Computed values

Task: estimate the DD-r2SCANH result for BePb₃S₄ [C2/m].
Answer: theoretical band gap 1.69 eV

Task: estimate the r2SCAN result for strontium pyrotantalate (Sr₂Ta₂O₇) [C2/m].
Answer: volume 17.8 Å³/atom
In the lab, Sr2Ta2O7 (Cmc21) shows a volume of 13.84 Å³/atom (diffraction).

Q: What does r2SCAN give for Mn₁₀PbSi [C2/m]?
A: The magnetic moment is 3.06 μB/atom.

Task: estimate the LDA result for NbVWSi6 [Fmm2].
Answer: volume 13.4 Å³/atom

Q: What does AFQMC give for tricopper arsenide (Cu₃As) [Pm3̄m]?
A: The cohesive energy is 3.030 eV/atom.

Task: estimate the r2SCAN result for tin (Sn) [Pm3̄n] (remark: doubtful).
Answer: volume 27.8 Å³/atom
In the lab, Sn (I41/amd) shows a volume of 27.05 Å³/atom (diffraction).

Task: estimate the r2SCAN result for Mg4ZnSe5 [R-3m].
Answer: lowest optical phonon at the zone centre (negative if imaginary) 45.84 cm⁻¹, mean electronic relative permittivity 6.485 and long-wavelength refractive index (mean over directions) 2.546

Task: estimate the r2SCAN result for W3Te [Pm-3n].
Answer: density 16.61 g/cm³, mean distance to the nearest neighbour 2.646 Å, lattice constant a 5.140 Å and mean distance from the W site to its 14 nearest neighbours 2.986 Å

Q: What does r2SCAN give for NaLiAgP [F4̄3m]?
A: The hole mass (harmonic mean over directions) is 0.128 m_e.

Q: What does LDA give for ScCuSSe [P3m1]?
A: The hole mass (harmonic mean over directions) is 0.370 m_e.

Q: What does HSE06 give for Ti₅Al₂ [C2/m] (pressurized to 3 GPa) (remark: without LO-TO splitting)?
A: The highest zone-center phonon is 339 cm-1.

Task: estimate the OFR2 result for NiAu₇ [Fm3̄m].
Answer: density of states within about 0.2 eV of the Fermi level 0.395 states/eV per atom